Simulation summary

Task: estimate the r2SCAN result for the (01-12) surface of TbFe6Sn4 (space group R-3m).
Answer: surface energy γ 0.9 J/m^2

Task: estimate the r2SCAN result for BaSiBr (space group I-4, No. 82).
Answer: G 6 GPa and Young's modulus 14 GPa

Task: estimate the r2SCAN+U result for CsTlNi2Mo3O12 (space group P2_13, No. 198).
Answer: average volume per atom 16 Å^3/atom

Task: estimate the r2SCAN result for Zn6GeO8 (space group P-42m, No. 111).
Answer: density ρ 5.34 g/cm³, formation energy with respect to competing phases 41 meV atom⁻¹ and cohesive energy Ec 4.01 eV atom⁻¹

Task: estimate the RPBE against the same mixture result for LiGa2 (space group P6_3/mmc, No. 194) (compare: mixture).
Answer: energy above the competing-phase mixture (RPBE) 0.0 meV atom⁻¹

Task: estimate the r2SCAN result for ThBeB3 (space group P4/mbm, No. 127).
Answer: phonon-limited resistivity at 300 K along the most conductive direction (r2SCAN) 15.23 μΩ-cm, resistivity anisotropy ρ_max/ρ_min (r2SCAN) 1.46, phonon-limited electrical resistivity at 77 K from the Ziman formula 1.99 μΩ-cm, temperature coefficient of the phonon-limited resistivity at 300 K in r2SCAN 0.482 % per K, Drude mean free time of electrons at 300 K from the r2SCAN functional 30.7 fs and ħω_p (r²SCAN) 2.87 eV

Q: What does r2SCAN+rVV10, from the optical spectrum give for K4Ba3Bi7O21 (space group R-3m, No. 166)?
A: The conduction-electron plasma energy is 3.74 eV.

Q: What does r2SCAN+rVV10 give for CsSb2I7 (space group Fmm2, No. 42)?
A: The wavenumber of the softest optical phonon is 23 cm^-1, the highest Γ-point phonon frequency including LO–TO splitting is 193 cm^-1 and the ν(Cs) for oscillation in unison with its own images is 38 cm^-1.

Q: What does r2SCAN give for Be2Si5H10 (space group P-1)?
A: The total magnetic moment per atom is 0.0 μB/atom.

Q: What does r2SCAN+rVV10 give for the (001) AgIn2AsTe2 surface (space group I-4m2, No. 119)?
A: The ionisation energy is 5.0 eV.

Task: estimate the HSE06 result for VCoSi (space group P-62m).
Answer: calculated bandgap energy 0.0 eV

Task: estimate the r2SCAN+rVV10 result for Te2O5 (space group C2/c, No. 15).
Answer: average volume per atom 13 Å^3/atom
Experimentally, Te2O5 (P21) has a volume of 13.85 Å³/atom (diffraction).

Task: estimate the r2SCAN result for Si3B3O9N (space group R32).
Answer: total magnetic moment per atom 0.0 μB/atom

Q: What does PET-OMAD, anharmonic (SCPH), on a structure that the potential relaxed and DFT didn't give for Sc2ZnB6 (space group P6/mmm, No. 191) (temperature: 300)?
A: The static ω_min in the supercell (SCPH, ML potential, T = 300 K) is 77 cm^-1, the static frequency of the softest cell-doubling mode at 300 K (SCPH, machine-learned potential) is 82 cm^-1, the σ^A (300 K, SCPH, MLIP, incl. zero-point motion) is 0.21, the vibrational free energy F_vib at T = 300 K (SCPH, ML potential) is 66.4 meV atom⁻¹, the lowest temperature of dynamical stability from SCPH with an MLIP is 0.0 K and the MLIP-based SCPH anharmonicity σ at T = 300 K excluding zero-point fluctuations is 0.19.

Q: What does HSE06 give for ordered MgSe0.5S0.5 (space group R-3m, No. 166)?
A: The HSE06 Fermi surface complexity factor for electrons is 4.6, the HSE06 electron effective mass along the lightest direction is 0.36 m₀, the largest principal electron effective mass (HSE06) is 1.39 m₀, the minimum same-k energy spacing from the lowest conduction band to the next near the conduction band minimum in HSE06 is 0.89 eV, the assured electron complexity factor (HSE06) is 4.6 and the assured electron density-of-states effective mass (HSE06) is 1.32 m₀.

Q: What does r2SCAN give for MgHf(BO3)2 (space group R-3, No. 148) (temperature: 300)?
A: The c-axis lattice thermal conductivity at 300 K from the Boltzmann transport equation with r2SCAN is 7.77 W/m·K.

Q: What does HSE06 give for Ga2GeTe4 (space group I4, No. 79)?
A: The calculated bandgap energy is 1.0 eV.

Task: estimate the HSE06 result for LaGdO3 (space group Pna2_1, No. 33).
Answer: calculated minimum direct energy gap 5.91 eV and calculated band gap with SOC 5.88 eV

Q: What does r2SCAN give for CaGd2BeAl2Si2O12 (space group I4_1/acd, No. 142)?
A: The G is 107 GPa and the Young's modulus is 268 GPa.

Q: What does Boltzmann equation in PET-MAD, on a structure that the potential relaxed and DFT didn't give for Tl2Ba2Bi2Mg11F34 (space group P-1, No. 2) (temperature: 300)?
A: The directionally averaged lattice contribution to the thermal conductivity at 300 K (MLFF + BTE) is 1.09 W/m·K, the lattice thermal conductivity along the most conductive direction at 300 K from the Boltzmann transport equation with a machine-learned potential is 1.18 W/m·K, the lattice contribution to the thermal conductivity at 300 K, minimized over direction (Boltzmann equation, ML interatomic potential) is 0.97 W/m·K, the ratio of maximum to minimum directional lattice thermal conductivity at 300 K from the Boltzmann transport equation with a machine learning interatomic potential is 1.21, the directionally averaged lattice thermal conductivity κL of the isotopically pure crystal at 300 K from the phonon BTE with an ML potential is 1.10 W/m·K and the MLIP-BTE average phonon linewidth normalized by frequency at 300 K is 4.43 %.

Q: What does HSE06 give for Si2O3 (space group P-62c)?
A: The calculated bandgap energy is 5.6 eV.

Q: What does r2SCAN's bands fitted to HSE06's (with spin-orbit coupling) give for Sr2LaGeN (space group Pnma, No. 62) (temperature: 300, bands: hse06, doping: 20)?
A: The HSE06+SOC band gap of the bands used (negative for band overlap) is 0.69 eV.

Task: estimate the G₀W₀@r2SCAN result for MgAg2Sb (space group I4/mmm, No. 139).
Answer: hot-electron lifetime at 2 eV (G0W0) 11.9 fs, mean free path for inelastic scattering of 2 eV electrons at the G0W0 level 14.4 nm, mean free path for inelastic scattering of 5 eV electrons at the G0W0 level 2.9 nm, hot-hole lifetime at 2 eV (G0W0) 9.6 fs and hole λ_inel (2 eV, G₀W₀) 6.5 nm

Q: What does r2SCAN give for hexagonal InGaO3 (gap: HSE06, wavelength: 589, thickness: 500)?
A: The calculated Kane energy at the minimum direct band gap is 3.12 eV.